Computed values

formula, symmetry, case, observed, theory, remark, result
C4 Hf1 Si3, P3m1, -, -, SevenNet-0 (machine-learned potential), -, ΔH_f -0.2 eV per atom
neodymium copper oxide (Nd2CuO4), I4/mmm, ε_biax = -1.5% in the (001) plane, "unstrained Nd2CuO4 (I4/mmm): ordered moment = 1.3 μB (for Nd, 0.4 K, neutron diffraction)", PBEsol, -, average DOS within approximately ±0.2 eV of the Fermi level 1.691 states/eV per atom; spin polarization around the Fermi energy 95.65 %; maximum local spin moment 2.745 μ_B; strain-induced change in total energy 7.537 meV/atom; average in-plane stress (tensile positive) -6.444 GPa
Al3 As1 P2, I-4m2, -, -, GW (G0W0@PBE), -, theoretical direct band gap 2.570 eV
Fe1 Gd1 Pt1, Imma, "(001)-plane biaxial strain: +2.4%, cell clamped out of plane", -, PBE, -, magnetic moment 3.1 μ_B/atom
Co1 Pd1, R-3m, "(10-10)-plane biaxial strain: +1.5%, cell clamped out of plane", -, PBEsol, -, average nearest-neighbor distance ⟨d_NN⟩ 2.633 Å; shortest bond length from Co to its first coordination sphere 2.633 Å; longest center-to-vertex distance in the Co coordination polyhedron 2.687 Å
AuCuIn8, C222, -, -, PET-OMat-S (machine-learned potential), -, bulk modulus K 41 GPa
half-Heusler VFeSb, -, lattice parameters set to NbFeSb values, -, PBEsol, without LO-TO splitting, maximum zone-center phonon frequency (no LO-TO splitting) 245 cm-1
Bi1 Ge1 In1 Te4, I-4m2, -, -, PBE, -, unit-cell parameter a 6.186 Å; unit cell dimension c 12.04 Å; calculated density 6.535 g/cm3; average nearest-neighbor distance ⟨d_NN⟩ 2.945 Å; shortest bond length from In to its first coordination sphere 2.936 Å; longest center-to-vertex distance in the In coordination polyhedron 3.095 Å
Mg2 Pb1 S1 Se2, P-3m1, -, -, PBE, -, atomic volume 23 Å3/atom
Mo1 N2 Ti1, P-6m2, under 9 GPa pressure, -, PBE, -, average DOS within approximately ±0.2 eV of the Fermi level 0.343 states/eV per atom; average band velocity magnitude at E_F 2.083 10⁵ m/s
dhcp cobalt metal, -, -, "Co (fcc, Fm-3m): saturation moment per atom = 1.753 μB (0 K)", r2SCAN, -, magnetic moment 1.8 μ_B/atom
Ge4 Se5 Sn1, I4/mmm, -, -, PET-OMat-S (machine-learned potential), -, atomic volume 24 Å3/atom
lead(II) zirconate (PbZrO3), P4mm, -, -, HSE06, doubtful: it includes the strain energy of another functional's geometry, relative energy E_rel (reference: Pm-3m structure) -49.30 meV/atom
WMoO6, Cmm2, "+1.5% uniaxial strain along [010], other dimensions held", -, PBE, -, theoretical direct band gap 1.314 eV
Sb2Te3, -, "sheet, -1.5% biaxial strain in its plane", -, HSEsol, -, theoretical direct band gap 1.218 eV
germanium(II) selenide (GeSe), -, "nanosheet, uniaxial ε = +1.2% along the shortest lattice translation", -, HSEsol, -, theoretical band-gap energy 1.2 eV
PbGeSi2O8, P3, -, -, MACE-MPA-0 (machine-learned potential), -, atomic volume 19 Å3/atom
InGaSSe, -, sheet, -, PBEsol+D3(BJ), doubtful, ionization energy 5.7 eV
Ce1 Gd3 O4, Amm2, -, -, PBE, -, unit-cell parameter a 3.830 Å; cell length b 7.669 Å; unit cell dimension c 10.84 Å; calculated density 7.053 g/cm3; average nearest-neighbor distance ⟨d_NN⟩ 2.335 Å; shortest bond length from Ce to its first coordination sphere 2.320 Å
Mo1 N2 Zr1, P4/mmm, -, -, r2SCAN, -, calculated density 8.051 g/cm3; average nearest-neighbor distance ⟨d_NN⟩ 2.227 Å; unit-cell parameter a 3.149 Å; unit cell dimension c 4.476 Å; average of the 6 shortest interatomic distances from the Zr site 2.230 Å
ferroelectric lithium metaniobate, -, ε_biax = -1.5% in the (0001) plane, unstrained LiNbO3 (R3c): volume = 10.55 Å³/atom (diffraction), PBE, -, atomic volume 11 Å3/atom
C2 In1 Ta1, P63mc, -, -, PBE, -, conduction-band effective mass 0.53 mₑ
C2 Si1 Zr1, R3m, -, -, LDA, -, conduction-band effective mass 0.47 mₑ
germanium(IV) oxide (GeO2), Pccn, -, GeO2 (P42/mnm): volume = 9.23 Å³/atom (diffraction), CHGNet 0.3.0 (machine-learned potential), -, atomic volume 17 Å3/atom
Hf1 O6 Si1 Zr1, P2, -, -, LDA, -, conduction-band effective mass 0.58 mₑ
Ti1 W1, Pm-3m, -, -, PBE, -, ΔH_f 0.1 eV per atom
berlinite (aluminium orthophosphate), P3121, "[11-20] axis strained by +3%, remaining dimensions unchanged", unstrained AlPO4 (phase not stated): optical gap = 8.1 eV, PBE0@PBE, -, theoretical band-gap energy 8.3 eV
Ge1 Pb3 Se3 Te1, Cm, -, -, r2SCAN, without LO-TO splitting, maximum zone-center phonon frequency (no LO-TO splitting) 187 cm-1
Nb1 O4 Ta1, Cmmm, -, -, MACE-MPA-0 (machine-learned potential), without LO-TO splitting, maximum zone-center phonon frequency (no LO-TO splitting) 619 cm-1
Ag1 As2, I4/mmm, -, -, r2SCAN, -, average DOS within approximately ±0.2 eV of the Fermi level 0.316 states/eV per atom; average band velocity magnitude at E_F 10.20 10⁵ m/s
Pd4InBi, P-6m2, -, -, PBEsol, -, ΔH_f -0.4 eV per atom
BST 50/50 (BaSrTi2O6), P4/mmm, -, "BaSrTi2O6 (alloy, Pm-3m): smallest direct gap = 3.96 eV (film, optical transmittance)", GLLB-SC, -, theoretical direct band gap 3.793 eV